First-principles data

tetragonal AgZn2InSe4 (I-4) / r2SCAN, with polar phonons by Feynman's polaron / effective mass of the large electron polaron 0.100 m_0
rhombohedral ordered ZnTe0.5Se0.5 (R3m) / r2SCAN+rVV10 / formation energy from the elements -0.65 eV atom⁻¹
CuAsTe (P21/c) / rev-vdW-DF2 / V/N 24.3 Å^3/atom
SrGa2O4 (Cmcm) / r2SCAN / net magnetization 0.00 μB/atom
LiRh6B4 (P-6m2) / r2SCAN / formation energy from the elements -0.26 eV atom⁻¹
perovskite HoVO3 / r2SCAN / V/N 11.1 Å^3/atom; vs expt.: volume 11.35 Å³/atom (diffraction)
cubic Tl3NbO4 (I-43m) / r2SCAN / density ρ 7.93 g cm⁻³ / energy relative to competing phases 106 meV/atom / crystal binding energy relative to isolated atoms 4.62 eV atom⁻¹
cubic YMgTl2 (Fm-3m) / PBE / V/N 26.0 Å^3/atom
NaInPb6 (Fm-3m) / PBEsol with the coupling to phonons / electronic heat capacity coefficient γel 15.12 mJ/(mol K²)
orthorhombic LiTaO3 (lithium tantalate) (Pnna) / r2SCAN / highest Γ-point phonon frequency without LO–TO splitting 860 cm-1 / absolute Raman efficiency of the dominant line in the 120–400 cm⁻¹ window 52.9 10⁻⁹ per cm and steradian / total Raman scattering efficiency in the 120–400 cm⁻¹ range (excluding LO modes) 250.1 10⁻⁹ per cm and steradian / area of the dominant Raman band in the 120–400 cm⁻¹ window normalised to the whole-spectrum area 7 %
hexagonal LiBaAs (P-6m2) / r2SCAN+rVV10 / formation energy from the elements -1.15 eV atom⁻¹
tetragonal SmSF (P4/nmm) / the Hubbard-I limit (on PBEsol, with multiplets scaled to measurement) / f-ion valence in the Hubbard-I approximation 3 / VB → f electron transfer energy in the Hubbard-I limit 2.9 eV
trigonal ordered TaSe0.5S1.5 (P-3m1) / r2SCAN / spectral width of the hyperbolic region 0.32 eV / C* (CIE L*C*h) 23 / CIE 1976 lightness (L*) 67 / a* (CIE 1976 L*a*b*) 7 / color coordinate b* 22 / minimum plasma energy over polarizations 1.14 eV
Cs3InF6 (Fm-3m) / HSE06 / computed energy band gap 7.17 eV
orthorhombic Sr3O(O2)2 (Immm) / r2SCAN / formation energy from the elements -2.30 eV atom⁻¹
orthorhombic Sr2BiVO6 (Cmc21) / r2SCAN / formation energy from the elements -2.68 eV atom⁻¹
trigonal Ac2Hf3O9 (P-3c1) / r2SCAN / ε(0) 33.6
SiAs (P63/mmc) / HSE06 / computed energy band gap 0.84 eV; vs expt.: SiAs (C2/m): band gap 1.45 eV (powder, diffuse reflectance)
monoclinic KPt5(CN)11 (C2) / r2SCAN / net magnetization 0.00 μB/atom
tetragonal Mg2Ga2Al (I4/mmm) / r2SCAN, from the optical spectrum / free-carrier plasma energy 7.90 eV
orthorhombic PON (phosphorus oxynitride) (Ima2) / HSE06 / computed energy band gap 6.08 eV
cubic OsBe2 (Fd-3m) / PBEsol / net magnetization 0.00 μB/atom
CuIn5S8 (F-43m) / r2SCAN / high-frequency dielectric constant 7.44
orthorhombic HoScB4 (Pmmm) / a learned potential, at 300 K with vibrations, on a structure that the potential relaxed and DFT didn't / volume at 300 K from a machine-learned potential including vibrational effects 11.00 Å^3/atom
orthorhombic K3TaSe2S2 (Fmm2) / r2SCAN+rVV10 / density ρ 3.59 g cm⁻³ / energy relative to competing phases 8 meV/atom / crystal binding energy relative to isolated atoms 4.22 eV atom⁻¹
trigonal Rb2HfBr6 (P-3m1) / DD-r2SCANH with spin-orbit coupling / energy by which the lowest direct gap exceeds the band gap with the DD-r2SCANH functional 0.00 eV
trigonal Au2Sb4Te3 (P-3m1) / r2SCAN / spectral width of the hyperbolic region 0.00 eV / C* (CIE L*C*h) 0.00 / CIE 1976 lightness (L*) 94 / a* (CIE 1976 L*a*b*) 0.00 / color coordinate b* 0.00 / minimum plasma energy over polarizations 5.17 eV
tetragonal Sr2MgO2F2 (I4/mmm) / r2SCAN / computed minimum direct energy gap 4.63 eV
hexagonal Sc2WAlC2 (P63/mmc) / r2SCAN / spectral width of the hyperbolic region 0.00 eV / C* (CIE L*C*h) 5 / CIE 1976 lightness (L*) 75 / a* (CIE 1976 L*a*b*) 3 / color coordinate b* 4 / minimum plasma energy over polarizations 1.69 eV
hexagonal MgS (magnesium sulfide) (P63mc) / r2SCAN / formation energy from the elements -1.65 eV atom⁻¹; vs expt.: MgS (Fm-3m): formation enthalpy -347 kJ/mol (298 K)
Ca2InN (Cmcm) / PBEsol / net magnetization 0.00 μB/atom
Ba3SnS (Pnma) / r2SCAN+rVV10 / V/N 41.4 Å^3/atom